According to PBE, elpasolite Rb2KScF6 [Fm-3m] (remark: doubtful) has a reciprocal of the direction-averaged inverse hole effective mass of 5.602 m₀.

At the PBEsol level, ordered Ge0.75Si0.25 [R3m] (+2.4% shear, axes [0001] and [11-20]) shows a softest optical mode frequency at q = 0 (negative if unstable) of 64.39 cm⁻¹.

At the PBE+D3(BJ) level, HfTiPtSe6 [P3m1] (+3% equibiaxial strain in (0001)) shows a volume per atom of 22.7 Å³ per atom.

At the r2SCAN level, delafossite CuTaN2 (+1.6% equibiaxial strain in (10-10)) shows a volume per atom of 12.7 Å³ per atom. In the lab, unstrained CuTaN2 (R-3m) shows a volume of 12.38 Å³/atom (293 K, diffraction).